DFT results

- Ta₃Ir₂PdGaAlIn in No. 6, +0.75% uniaxial strain along [001]: r2SCAN cell length a 7.551 Å, b-axis length 2.923 Å, c-axis lattice parameter 7.643 Å, mass density 14.16 g/cm^3, mean nearest-neighbour (NN) spacing 2.663 Å, minimum first-shell distance around In 2.703 Å
- FeZnPb₂O₆ in No. 146: HSE06 calculated E_gap 0.00 eV
- Ge₄H₁₁NO₂Te in No. 31: TPSS conduction-band effective mass 1.16 mₑ
- Fe2IrRh3Pt3 in Cm, +1% biaxial strain in the (010) plane: PBEsol (remark: not the ground state) longest Rh–neighbour distance in the first coordination sphere 2.755 Å, lattice strain Δd/d0 of the (010) planes -1.136 %
- Sc₂Si₃Ge in No. 6: PET-OMat-S (machine-learned potential) compression modulus 86 GPa
- Zn₃N₂ in No. 69, -3.6% uniaxial strain along [001]: r2SCAN+D4 calculated E_gap 0.00 eV; vs observed: Zn3N2 (Ia-3): band gap 0.99 eV (film, optical gaps extrapolated to remove the Moss-Burstein shift)
- Hf₄ZrAg₅ in No. 123: r2SCAN+SOC E_f 0.09 eV atom⁻¹
- TaNb₂MoCo₈ in No. 156, at 10 GPa: PET-OMat-S (machine-learned potential) atomic volume 12.0 Å3/atom
- V₃S₂Te₄ in No. 156: GAM D(E) averaged from about 0.2 eV below to about 0.2 eV above EF 0.545 states/eV per atom, electron spin polarization in an energy window around EF -10.59 %, largest single-site spin moment (m_max) 1.490 μ_B
- CdZn₂SeTe₂ in No. 156: r2SCAN atomic volume 28.7 Å3/atom
- rutile HfO2 in P42/mnm: B3LYP calculated minimum vertical band gap 5.936 eV; vs observed: HfO2 (phase not stated): smallest direct gap 5.9 eV
- Pt₅PdCo₆ in No. 71, +2.4% biaxial strain in the (001) plane, other dimensions held: PBEsol mean nearest-neighbour (NN) spacing 2.650 Å, minimum first-shell distance around Pd 2.659 Å, longest Pd–neighbour distance in the first coordination sphere 2.688 Å
- MnGe₄Te₅ in No. 79: PBEsol (remark: not the ground state) magnetic moment 0.50 μB per atom
- cinnabar (HgS) in P3221, +1.5% biaxial strain in the (11-20) plane: HSE06+D3 strain energy per atom 1.008 meV atom⁻¹, average of the two in-plane principal stresses (tension taken as positive) 0.484 GPa
- MgCdH₄F₈ in No. 22: PBEsol conduction-band effective mass 0.55 mₑ
- LaMg₂Si₂ in No. 164: MS2 E_f -0.29 eV atom⁻¹
- SnSb4Te7 in P-3m1: LDA (remark: doubtful: it includes the strain energy of another functional's geometry) E_f -0.12 eV atom⁻¹; vs observed: formation enthalpy -202.4 kJ/mol (298 K, EMF measurements)
- CuZnTe₂ in No. 156: SevenNet-l3i5 (machine-learned potential) C44 8.15 GPa, Poisson's ratio (Voigt–Reuss–Hill average) 0.404, longitudinal acoustic velocity (polycrystalline average) 3.147 km/s, S-wave velocity of the polycrystalline material 1.264 km/s, Debye characteristic temperature from elastic data 141.3 K
- Fe₂Ni₉Si in No. 123: rVV10 magnetic moment 0.84 μB per atom
- Ta5Al in C2/m, at 6 GPa: r2SCAN+SOC calculated E_gap 0.00 eV
- TiC in No. 187: WC D(E) averaged from about 0.2 eV below to about 0.2 eV above EF 0.198 states/eV per atom, average electron speed at the Fermi level 2.446 10⁵ m/s
- IrPt2Al4 in C2/m: r2SCAN D(E) averaged from about 0.2 eV below to about 0.2 eV above EF 0.314 states/eV per atom
- NbCo3Al2 in P4/mmm: TM E_f -0.45 eV atom⁻¹
- NaAg₃HfS₄ in No. 44: MS0 (remark: doubtful: it includes the strain energy of another functional's geometry) E_f -0.76 eV atom⁻¹